First-principles data

Formula, Symmetry, Case, experiment, Functional, Remark, Result
ordered Zr₀.₅Ti₀.₅Se₂, #10, "(100) biaxial strain, ε_∥ = +1%, ε_⊥ = 0", -, PBE+D3(BJ), doubtful, density of states within about 0.2 eV of the Fermi level 0.200 states/eV per atom
InGaScAs₃, #107, -, -, PBE, -, density of states within about 0.2 eV of the Fermi level 0.403 states/eV per atom
B11 ZrAg, -, -, -, LDA, -, density of states within about 0.2 eV of the Fermi level 0.546 states/eV per atom; mean Fermi velocity 5.101 10⁵ m/s
BVGe2, R3m, -, -, PBEsol, not the ground state, density of states within about 0.2 eV of the Fermi level 0.820 states/eV per atom; mean Fermi velocity 2.773 10⁵ m/s; spin polarisation near the Fermi level 22.34 %; largest spin moment on one atom 2.432 μB
face-centered cubic cobalt metal, -, -, "Co (cubic close-packed (fcc), nanocrystalline, Fm-3m): ordered moment = 1.8 μB (film, 21.6 nm, for Co, 300 K, SQUID magnetometry)", AM05, -, density of states within about 0.2 eV of the Fermi level 1.194 states/eV per atom; mean Fermi velocity 3.681 10⁵ m/s; spin polarisation near the Fermi level -73.67 %; largest spin moment on one atom 1.718 μB
CoCuAl₄, #123, constrained to the IrCuAl₄ lattice, -, PBEsol, -, density of states within about 0.2 eV of the Fermi level 0.534 states/eV per atom
TiTaC₂, #160, biaxially strained by +2% in the (0001) plane, -, revPBE, -, density of states within about 0.2 eV of the Fermi level 0.356 states/eV per atom; mean Fermi velocity 4.738 10⁵ m/s
CsCl-type RuTa, -, -, -, TPSS, -, density of states within about 0.2 eV of the Fermi level 1.493 states/eV per atom; mean Fermi velocity 3.105 10⁵ m/s
TaMo, #166, -, -, PBE, -, density of states within about 0.2 eV of the Fermi level 0.964 states/eV per atom
Pt₃Hg, #221, biaxially strained by +0.8% in the (111) plane, -, PBEsol, -, "density of states within about 0.2 eV of the Fermi level 0.988 states/eV per atom; mean Fermi velocity 3.846 10⁵ m/s; energy relative to the unstrained cell 1.188 meV/atom; mean in-plane stress, positive in tension 1.532 GPa"
Pb₂FeNbO₆, #123, -0.8% uniaxial deformation along [001], "unstrained PbFe0.5Nb0.5O3 (alloy, rhombohedral perovskite, R3): ordered moment = 0.8 μB (polycrystal, for Fe, 77 K, neutron diffraction)", LDA, -, density of states within about 0.2 eV of the Fermi level 0.337 states/eV per atom; spin polarisation near the Fermi level -48.98 %; largest spin moment on one atom 2.699 μB
GeCSi₆, #146, "(0001) biaxial strain, ε_∥ = -3%, ε_⊥ = 0", -, GFN1-xTB (tight binding), -, "density of states within about 0.2 eV of the Fermi level 0.238 states/eV per atom; energy relative to the unstrained cell 20.14 meV/atom; mean in-plane stress, positive in tension -6.546 GPa"
Ti₂Pb₃C₃Sn₂, #160, -, -, r²SCAN, -, density of states within about 0.2 eV of the Fermi level 0.443 states/eV per atom; spin polarisation near the Fermi level 45.15 %; largest spin moment on one atom 1.494 μB
CoNiB2, Amm2, +3% biaxial strain in the (001) plane, -, revPBE, -, density of states within about 0.2 eV of the Fermi level 0.540 states/eV per atom; mean Fermi velocity 3.117 10⁵ m/s
Ni₃Sn₂Sb₂, #12, "(100) biaxial strain, ε_∥ = +2%, ε_⊥ = 0", -, PBEsol, -, "density of states within about 0.2 eV of the Fermi level 0.446 states/eV per atom; energy relative to the unstrained cell 10.78 meV/atom; mean in-plane stress, positive in tension 4.685 GPa"
NbWTe4, P-6m2, -3% biaxial strain in the (0001) plane, -, rev-vdW-DF2, -, "density of states within about 0.2 eV of the Fermi level 0.714 states/eV per atom; energy relative to the unstrained cell 21.84 meV/atom; mean in-plane stress, positive in tension -4.259 GPa"
Ni₂CuSn, #38, -, -, LDA, -, density of states within about 0.2 eV of the Fermi level 0.629 states/eV per atom
SrRuO3, Imma, -, "SrRuO3 (perovskite, Pnma): ordered moment = 1.4 μB (for Ru, neutron diffraction)", SCAN, -, density of states within about 0.2 eV of the Fermi level 1.079 states/eV per atom; largest spin moment on one atom 0.000 μB
NaRhO₂, #166, -, -, PBE, doubtful, density of states within about 0.2 eV of the Fermi level 0.203 states/eV per atom
zirconium(IV) telluride, #164, -, -, r²SCAN+rVV10, -, density of states within about 0.2 eV of the Fermi level 0.284 states/eV per atom; mean Fermi velocity 5.278 10⁵ m/s
MnCo, Pm-3m, -3% biaxial strain in the (111) plane, -, LDA, -, "density of states within about 0.2 eV of the Fermi level 1.073 states/eV per atom; mean Fermi velocity 2.673 10⁵ m/s; spin polarisation near the Fermi level 74.47 %; largest spin moment on one atom 2.435 μB; energy relative to the unstrained cell 31.50 meV/atom; mean in-plane stress, positive in tension -16.08 GPa"
TiVSiGe, #6, "(010) biaxial strain, ε_∥ = +1.6%, ε_⊥ = 0", -, PBEsol, -, "density of states within about 0.2 eV of the Fermi level 0.659 states/eV per atom; mean Fermi velocity 3.331 10⁵ m/s; energy relative to the unstrained cell 6.433 meV/atom; mean in-plane stress, positive in tension 4.386 GPa"
SiCoGe, P-62m, -, -, PBE, -, density of states within about 0.2 eV of the Fermi level 0.710 states/eV per atom
Tl₂CrMnCl₆, #123, -3% uniaxial deformation along [100], -, SCAN, -, density of states within about 0.2 eV of the Fermi level 0.090 states/eV per atom; spin polarisation near the Fermi level 100 %; largest spin moment on one atom 4.533 μB
CsCl-type BeNi, -, -, -, PW91, -, density of states within about 0.2 eV of the Fermi level 0.466 states/eV per atom; mean Fermi velocity 4.281 10⁵ m/s
CoNiAl₂, #4, -, -, optB88-vdW, -, density of states within about 0.2 eV of the Fermi level 0.746 states/eV per atom
AgNiAsBr, #160, constrained to the AgNiAsCl lattice, -, PBE, -, density of states within about 0.2 eV of the Fermi level 0.606 states/eV per atom; mean Fermi velocity 3.422 10⁵ m/s
ordered Ta₀.₅Nb₀.₅Ru₃, #123, +1.5% uniaxial deformation along [100], -, PW91, -, density of states within about 0.2 eV of the Fermi level 1.173 states/eV per atom
TaPb₂CGe₂, #156, -, -, PBEsol, -, density of states within about 0.2 eV of the Fermi level 0.450 states/eV per atom
Pb5C4Ge, R3m, at 5 GPa, -, revTPSS, -, density of states within about 0.2 eV of the Fermi level 0.190 states/eV per atom
TmNiBi, F-43m, -, -, r²SCAN, -, density of states within about 0.2 eV of the Fermi level 2.950 states/eV per atom; mean Fermi velocity 0.545 10⁵ m/s; spin polarisation near the Fermi level -92.45 %; largest spin moment on one atom 1.616 μB
ZrMoN₂, #164, at p = 7.5 GPa, -, PBEsol, -, density of states within about 0.2 eV of the Fermi level 0.310 states/eV per atom